First-principles data

crystal & symmetry & theory & remark & result & experiment \\
\hline
PtCu4 & R-3m & MACE-MPA-0 (machine-learned potential) & - & G$_{VRH}$ 59.93 GPa; E$_{Hill}$ 159.5 GPa; elastic stiffness constant C$_{11}$ 270.9 GPa; elastic stiffness constant C$_{12}$ 121.0 GPa; elastic stiffness constant C$_{13}$ 95.78 GPa; elastic stiffness constant C$_{33}$ 249.3 GPa & - \\
RuNiSi$_{2}$ & P2$_{1}$, no. 4 & SevenNet-l3i5 (machine-learned potential) & - & G$_{VRH}$ 62.30 GPa; E$_{Hill}$ 170.4 GPa; Poisson's ratio (Voigt–Reuss–Hill average) 0.367; isotropic aggregate V$_{P}$ 6.402 km/s; S-wave velocity of the polycrystalline material 2.930 km/s; Debye temperature from elastic constants 425.3 K & - \\
ordered K$_{0.75}$Na$_{0.25}$H & Pm$\bar{3}$m, no. 221 & PBEsol+D3 & - & G$_{VRH}$ 12.05 GPa; E$_{Hill}$ 28.77 GPa; Poisson's ratio (Voigt–Reuss–Hill average) 0.194; isotropic aggregate V$_{P}$ 4.580 km/s; S-wave velocity of the polycrystalline material 2.823 km/s; Debye temperature from elastic constants 342.7 K & - \\
Cs2PbCdBr3Cl3 & Pmmm & SevenNet-0 (machine-learned potential) & - & G$_{VRH}$ 8.72 GPa; E$_{Hill}$ 23.43 GPa; highest Gamma-point phonon wavenumber of the calculated cell 225.9 cm-1; Poisson's ratio (Voigt–Reuss–Hill average) 0.343; isotropic aggregate V$_{P}$ 2.941 km/s; S-wave velocity of the polycrystalline material 1.439 km/s & - \\
HfNbMo2Co4Si4 & Pm & SevenNet-l3i5 (machine-learned potential) & - & G$_{VRH}$ 76.17 GPa; E$_{Hill}$ 203.9 GPa; highest Gamma-point phonon wavenumber of the calculated cell 417.3 cm-1; ΔE$_{mix}$ vs. Pmn21 NbMoCo$_{2}$Si$_{2}$ and Pmn21 HfMoCo$_{2}$Si$_{2}$ -1.379 meV atom⁻¹; Poisson's ratio (Voigt–Reuss–Hill average) 0.339; isotropic aggregate V$_{P}$ 6.065 km/s & - \\
CoRuCu$_{2}$Al$_{8}$ & I4/mmm, no. 139 & MACE-MPA-0 (machine-learned potential) & - & G$_{VRH}$ 60.50 GPa; E$_{Hill}$ 154.2 GPa; highest Gamma-point phonon wavenumber of the calculated cell 392.3 cm-1 & - \\
TaVP$_{2}$O$_{10}$ & Cm, no. 8 & PET-OMat-S (machine-learned potential) & - & G$_{VRH}$ 32.19 GPa; E$_{Hill}$ 81.44 GPa; highest Gamma-point phonon wavenumber of the calculated cell 1089 cm-1; ΔE$_{mix}$ vs. C2/m VPO$_{5}$ and C2/m TaPO$_{5}$ 11.20 meV atom⁻¹; Poisson's ratio (Voigt–Reuss–Hill average) 0.265; isotropic aggregate V$_{P}$ 4.933 km/s & - \\
SnSiO4 & Pmmm & r²SCAN & - & G$_{VRH}$ 124.9 GPa; E$_{Hill}$ 320.5 GPa; Poisson's ratio (Voigt–Reuss–Hill average) 0.283; isotropic aggregate V$_{P}$ 8.444 km/s; S-wave velocity of the polycrystalline material 4.646 km/s; Debye temperature from elastic constants 713.7 K & - \\
Mg$_{2}$CdZn$_{3}$O$_{6}$ & Cm, no. 8 & SevenNet-l3i5 (machine-learned potential) & - & G$_{VRH}$ 36.34 GPa; E$_{Hill}$ 98.78 GPa; highest Gamma-point phonon wavenumber of the calculated cell 549.9 cm-1; ΔE$_{mix}$ vs. R3m MgZnO$_{2}$ and R3m CdZnO$_{2}$ -5.231 meV atom⁻¹; Poisson's ratio (Voigt–Reuss–Hill average) 0.359; isotropic aggregate V$_{P}$ 5.859 km/s & - \\
Ba3CdO4 & Pm-3m & PBE & - & G$_{VRH}$ 35.64 GPa; E$_{Hill}$ 91.65 GPa; Poisson's ratio (Voigt–Reuss–Hill average) 0.286; isotropic aggregate V$_{P}$ 4.455 km/s; S-wave velocity of the polycrystalline material 2.440 km/s; Debye temperature from elastic constants 296.4 K & - \\
CdHgZn$_{3}$S$_{5}$ & R3m, no. 160 & PET-OMAD-S (machine-learned potential) & - & G$_{VRH}$ 24.49 GPa; E$_{Hill}$ 65.51 GPa; elastic stiffness constant C$_{11}$ 97.90 GPa; elastic stiffness constant C$_{12}$ 51.81 GPa; elastic stiffness constant C$_{13}$ 45.23 GPa; elastic stiffness constant C$_{33}$ 127.4 GPa & - \\
Li2GaInO4 & C2221 & SevenNet-l3i5 (machine-learned potential) & - & G$_{VRH}$ 28.94 GPa; E$_{Hill}$ 76.43 GPa; highest Gamma-point phonon wavenumber of the calculated cell 655.1 cm-1 & - \\
Mg$_{2}$ZnHgSeTe$_{3}$ & Pm, no. 6 & PET-OMAD-S (machine-learned potential) & - & G$_{VRH}$ 13.49 GPa; E$_{Hill}$ 36.43 GPa; highest Gamma-point phonon wavenumber of the calculated cell 284.3 cm-1; ΔE$_{mix}$ vs. Pm Mg$_{2}$Hg$_{2}$SeTe$_{3}$ and Pm Mg$_{2}$Zn$_{2}$SeTe$_{3}$ 6.109 meV atom⁻¹ & - \\
IrCoPd2As2 & Pmn21 & PET-OMat-S (machine-learned potential) & - & G$_{VRH}$ 38.71 GPa; E$_{Hill}$ 107.5 GPa & - \\
Sn3PbS4 & Pm-3m & vdW-DF2 & - & G$_{VRH}$ 25.68 GPa; E$_{Hill}$ 64.34 GPa; elastic stiffness constant C$_{11}$ 98.93 GPa; elastic stiffness constant C$_{12}$ 15.52 GPa; elastic stiffness constant C$_{44}$ 18.37 GPa; Poisson's ratio (Voigt–Reuss–Hill average) 0.253 & - \\
In$_{2}$GaP$_{2}$Sb & P3m1, no. 156 & PET-MAD-S 1.6 (machine-learned potential) & - & G$_{VRH}$ 27.22 GPa; E$_{Hill}$ 70.29 GPa; elastic stiffness constant C$_{11}$ 89.60 GPa; elastic stiffness constant C$_{12}$ 35.47 GPa; elastic stiffness constant C$_{13}$ 35.02 GPa; elastic stiffness constant C$_{33}$ 118.0 GPa & - \\
In5PAs4 & I-4m2 & PET-MAD-S 1.6 (machine-learned potential) & - & G$_{VRH}$ 24.82 GPa; E$_{Hill}$ 65.05 GPa; elastic stiffness constant C$_{11}$ 96.55 GPa; elastic stiffness constant C$_{12}$ 27.88 GPa; elastic stiffness constant C$_{13}$ 46.96 GPa; elastic stiffness constant C$_{33}$ 78.47 GPa & - \\
Fe$_{2}$Ni$_{3}$ & R$\bar{3}$m, no. 166 & MEAM (force field) & - & G$_{VRH}$ 67.96 GPa; E$_{Hill}$ 181.1 GPa; Poisson's ratio (Voigt–Reuss–Hill average) 0.332 & - \\
Cd$_{6}$Mg$_{5}$HgS$_{6}$Te$_{6}$ & P31m, no. 157 & PET-OMat-S+D3(BJ) (machine-learned potential) & - & G$_{VRH}$ 12.46 GPa; E$_{Hill}$ 34.16 GPa; highest Gamma-point phonon wavenumber of the calculated cell 303.0 cm-1; ΔE$_{mix}$ vs. P3m1 CdHgSTe and P3m1 CdMgSTe 13.79 meV atom⁻¹; Poisson's ratio (Voigt–Reuss–Hill average) 0.371; isotropic aggregate V$_{P}$ 3.597 km/s & - \\
AgInS$_{2}$ (silver indium disulfide) & C2/m, no. 12 & PBEsol & doubtful & G$_{VRH}$ 17.98 GPa; E$_{Hill}$ 50.32 GPa; Poisson's ratio (Voigt–Reuss–Hill average) 0.400; isotropic aggregate V$_{P}$ 4.159 km/s; S-wave velocity of the polycrystalline material 1.701 km/s; Debye temperature from elastic constants 214.2 K & AgInS2 (chalcopyrite, I-42d): Debye temperature 201 K \\
AgAuHg2Te2I2 & Pmc21 & PET-OMAD-S (machine-learned potential) & - & G$_{VRH}$ 8.49 GPa; E$_{Hill}$ 22.77 GPa; highest Gamma-point phonon wavenumber of the calculated cell 187.3 cm-1 & - \\
NaLiTaNbO$_{6}$ & R3, no. 146 & PBEsol & - & G$_{VRH}$ 67.97 GPa; E$_{Hill}$ 168.8 GPa; elastic stiffness constant C$_{11}$ 204.2 GPa; elastic stiffness constant C$_{12}$ 48.84 GPa; elastic stiffness constant C$_{13}$ 64.85 GPa; elastic stiffness constant C$_{33}$ 219.1 GPa & - \\
ordered GaTe$_{0.5}$Se$_{0.5}$ & P3m1, no. 156 & PET-OMat-S+D3(BJ) (machine-learned potential) & - & G$_{VRH}$ 17.36 GPa; E$_{Hill}$ 43.33 GPa; elastic stiffness constant C$_{11}$ 78.03 GPa; elastic stiffness constant C$_{12}$ 22.62 GPa; elastic stiffness constant C$_{13}$ 11.48 GPa; elastic stiffness constant C$_{33}$ 34.70 GPa & - \\
GaAlO$_{3}$ & R32, no. 155 & SevenNet-l3i5+D3(BJ) (machine-learned potential) & - & G$_{VRH}$ 112.6 GPa; E$_{Hill}$ 288.6 GPa; elastic stiffness constant C$_{11}$ 399.4 GPa; elastic stiffness constant C$_{12}$ 164.4 GPa; elastic stiffness constant C$_{13}$ 118.6 GPa; elastic stiffness constant C$_{33}$ 387.0 GPa & - \\
Li$_{2}$N$_{2}$S$_{3}$O$_{3}$ & C2, no. 5 & MACE-MPA-0 (machine-learned potential) & - & G$_{VRH}$ 11.42 GPa; E$_{Hill}$ 29.30 GPa; highest Gamma-point phonon wavenumber of the calculated cell 1253 cm-1; Poisson's ratio (Voigt–Reuss–Hill average) 0.282; isotropic aggregate V$_{P}$ 4.150 km/s; S-wave velocity of the polycrystalline material 2.285 km/s & - \\
Ni$_{6}$In$_{2}$BiSb & Pmm2, no. 25 & SevenNet-l3i5 (machine-learned potential) & - & G$_{VRH}$ 21.83 GPa; E$_{Hill}$ 61.44 GPa; Poisson's ratio (Voigt–Reuss–Hill average) 0.407; isotropic aggregate V$_{P}$ 3.874 km/s; S-wave velocity of the polycrystalline material 1.531 km/s; Debye temperature from elastic constants 203.8 K & - \\
ordered Mg$_{0.5}$Zn$_{0.5}$Cl$_{2}$ & P2/m, no. 10 & PET-MAD-S 1.6+D3(BJ) (machine-learned potential) & - & G$_{VRH}$ 15.59 GPa; E$_{Hill}$ 39.40 GPa & - \\
WMoN2 & P3m1 & PET-OMat-S (machine-learned potential) & - & G$_{VRH}$ 205.5 GPa; E$_{Hill}$ 519.6 GPa; elastic stiffness constant C$_{11}$ 617.2 GPa; elastic stiffness constant C$_{12}$ 251.4 GPa; elastic stiffness constant C$_{13}$ 209.7 GPa; elastic stiffness constant C$_{33}$ 735.7 GPa & - \\
AlCo & P4/mmm, no. 123 & EAM (force field) & - & G$_{VRH}$ 106.6 GPa; E$_{Hill}$ 260.8 GPa; Poisson's ratio (Voigt–Reuss–Hill average) 0.223; isotropic aggregate V$_{P}$ 6.772 km/s; S-wave velocity of the polycrystalline material 4.043 km/s; Debye temperature from elastic constants 600.2 K & AlCo (Pm-3m): Debye temperature 630 K (calorimetric, adiabatic low-temperature calorimetry); AlCo (B2, Pm-3m): Young's modulus 294 GPa \\
zinc-blende SiGe & F-43m & r²SCAN & - & G$_{VRH}$ 63.87 GPa; E$_{Hill}$ 153.0 GPa; elastic stiffness constant C$_{11}$ 148.8 GPa; elastic stiffness constant C$_{12}$ 52.02 GPa; elastic stiffness constant C$_{44}$ 76.89 GPa & - \\
Ta$_{6}$HgSn & Pm$\bar{3}$, no. 200 & SevenNet-l3i5 (machine-learned potential) & - & G$_{VRH}$ 35.46 GPa; E$_{Hill}$ 100.0 GPa; elastic stiffness constant C$_{11}$ 290.2 GPa; elastic stiffness constant C$_{12}$ 133.2 GPa; elastic stiffness constant C$_{44}$ 19.46 GPa; highest Gamma-point phonon wavenumber of the calculated cell 176.0 cm-1 & - \\
ordered Ta$_{0.5}$Nb$_{0.5}$C & C2/m, no. 12 & PET-OMat-S (machine-learned potential) & - & G$_{VRH}$ 168.9 GPa; E$_{Hill}$ 426.8 GPa & - \\